Simulation summary

With DFT-r2SCAN, we obtain for a neutral Zr vacancy (site 1 of 2) in Zr2GeSiO8 in I-4 (24-atom cell) a theoretical largest spacing between adjacent energy levels near the Fermi level of 3.357 eV and a theoretical occupied-unoccupied gap of 0.000 eV. Calculations on a neutral V-on-Re antisite in VRe2TaO8 in Cmmm (24-atom cell) with DFT-PBE (remark: doubtful) yield an average outward relaxation of the first-neighbor shell around the defect of -0.010 Å and a largest displacement of a host atom of 0.058 Å. With PBE+D4, we obtain for a (1 0 0) slab of Mg5 S1 Se3 Te1 in Imm2, No. 44 (film thickness 8.6 Å) an ionization potential (IP) of 5.47 eV. Calculations on a (11-20) slab of Li2 Nb1 O6 Ta1 in R-3, No. 148 (film thickness 10.4 Å) with WC yield a theoretical smallest valence-to-conduction band gap at the same k-point of 3.108 eV. With DFT (LDA), we obtain for TiP-type HfP in P63/mmc an average DOS within approximately ±0.4 eV of the Fermi level of 0.283 states/eV per atom. With DFT (LDA), we obtain for a (1 0 0) slab of C1 Na4 O6 Zr1 in C2, No. 5 (film thickness 4.7 Å) an EA of 1.94 eV. With DFT-PBE, we obtain for Na3Li3Bi2 in P-6m2 a V/N of 26.8 Å^3/atom. Calculations on Mn1 S1 Te1 in Pca21, No. 29 with DFT-HSE06 yield a largest single-site spin moment (m_max) of 1.202 Bohr magnetons. With PBE+D3(BJ), we obtain for selenium-site bromine in Mo1 S7 Se1 W3 in P3m1, No. 156 (sublattice concentration 1/4) a unit cell dimension a of 3.162 Å, a lattice parameter c of 24.49 Å, an average nearest-neighbor distance at the 3-coordinate dopant site of 2.636 Å and a relative change in mean atomic volume of 0.076 %. Calculations on a (0001) slab of Pb2 W1 in P6222, No. 180 (film thickness 7.6 Å) with DFT-PBE yield an average DOS within approximately ±0.2 eV of the Fermi level of 1.193 states/eV per atom. With DFT-PBE, we obtain for Hg1 O6 Te1 W1 in P-421m, No. 113 (remark: without LO-TO splitting) a top zone-centre optical mode of 947 1/cm. With DFT-r2SCAN, we obtain for SnGeO4 in Cmmm a unit cell dimension a of 6.437 Å, a b lattice parameter of 6.552 Å, a lattice parameter c of 3.050 Å, a density ρ of 6.592 g/cm^3, an avg. NN distance rNN of 1.924 Å and a mean interatomic distance between germanium and its 6 nearest neighbouring atoms of 1.920 Å. Calculations on Sn9Pb3O16 in C222 with DFT-PBEsol yield a mean interatomic distance between tin and its 3 nearest neighbouring atoms of 2.159 Å. With DFT (LDA), we obtain for a (11-20) slab of Pb3 S1 Se1 Te1 in P3m1, No. 156 (film thickness 4.3 Å) an ionization potential (IP) of 4.98 eV. With DFT-PBEsol, we obtain for a neutral Al vacancy in Re2Al in I4/mmm (27-atom cell) an average DOS within approximately ±0.4 eV of the Fermi level of 0.470 states/eV per atom. With PBE0@PBE, we obtain for Bi1 S1 Sb1 Te2 in R3m, No. 160 a theoretical band gap of 0.52 eV. With DFT-PBE, we obtain for a (11-20) slab of C4 Nb1 Ta2 Ti1 in R3m, No. 160 (film thickness 7.9 Å) an avg. NN distance rNN of 2.128 Å, a film thickness measured between the outermost atomic centers of 6.350 Å and a shortest interatomic distance d_min of 2.047 Å. With PBE+D3(BJ), we obtain for the (11-20) surface of CdHgSe2 in P3m1 (4.4 Å film) an ionization potential (IP) of 5.71 eV. With PBE+D3, we obtain for a (0001) slab of Cu3 In1 O2 in R-3m, No. 166 (film thickness 6.5 Å) an EA of 3.92 eV. With DFT-PBEsol, we obtain for the (100) surface of D022 VAl3 in I4/mmm (5.6 Å film) an average DOS within approximately ±0.2 eV of the Fermi level of 0.691 states/eV per atom, a spin polarisation of the electronic states near the Fermi level of -15.27 % and a largest single-site spin moment (m_max) of 0.594 Bohr magnetons. With SevenNet-0 (machine-learned potential), we obtain for Ag2 Cu1 Sn1 in P21/m, No. 11 a K0 of 80 GPa. With DFT-HSE06, we obtain for a (0001) thin film of GeO2 (germanium dioxide) (around 10 Å in thickness) an ionization potential (IP) of 9.60 eV. Calculations on a neutral zirconium monovacancy (site 2 of 3) in Al1 C4 Si1 Zr6 in P-6m2, No. 187 (supercell size: 36 atoms, reference: pure elements) with DFT-PBEsol yield a formation energy of 5.52 eV. With DFT-PBEsol, we obtain for a two-dimensional structure of Hf2 S6 Sn1 an ionization potential (IP) of 6.51 eV. Calculations on a neutral iodine monovacancy (next to 3 Sn) in Br2 I2 Pb1 Sn1 in R3m, No. 160 (supercell size: 24 atoms, reference: pure elements) with PBE+D3(BJ) yield a formation energy of 2.73 eV. Calculations on Ga3 O6 Y1 in R3, No. 146 with DFT-PBE yield a G_Hill of 62.72 GPa, an E_VRH of 166.4 GPa, a ΔE_mix vs. R-3c Y2O3 and R-3c Ga2O3 of 44.26 meV per atom, a VRH Poisson's ratio of 0.326, a polycrystalline longitudinal sound velocity of 6.416 km/s and an aggregate shear-wave velocity VS of 3.259 km/s. With r2SCAN+rVV10, we obtain for Ge3 N2 O3 in Cmcm, No. 63 a conduction-band effective mass of 0.24 mₑ. Calculations on a neutral Te vacancy (site 2 of 2) in a sheet of Hf4SeS3Te4 (36-atom cell) with DFT-PBEsol (remark: doubtful) yield a work function Φ of 4.68 eV. Calculations on hcp yttrium with DFT-PBEsol yield a V/N of 31.3 Å^3/atom. Experiment gives it a volume of 33.79 Å³/atom (diffraction). With DFT (LDA), we obtain for zinc-site copper (site 2 of 2) in Mg1 O2 Zn1 in R3m, No. 160 (sublattice concentration 1/8) a M_tot per cell of 0.999 Bohr magnetons and a largest single-site spin moment (m_max) of 0.546 Bohr magnetons. With PBE+D3(BJ), we obtain for the (11-20) surface of HgZnTe2 in R3m (6.7 Å film) an ionization potential (IP) of 4.99 eV. Calculations on a sheet of Bi2Sb2SeSTe4 with SevenNet-0+D3(BJ) (machine-learned potential) (remark: doubtful: the cell and its end members may not have kept one structure) yield an E_mix (reference: BiSbSeTe2 and BiSbSTe2 sheets of the same type) of 0.106 meV per atom.